Computed values

Sr2ScAgTe4 (strontium scandium silver telluride) (space group P2/m) by PET-OMAD-S (machine-learned potential) => heat of formation -1.2 eV/atom
TaPd2 (space group Immm) by DFT (r2SCAN) => cell volume per atom 16 Å³ per atom [lab value: volume 15.36 Å³/atom (diffraction)]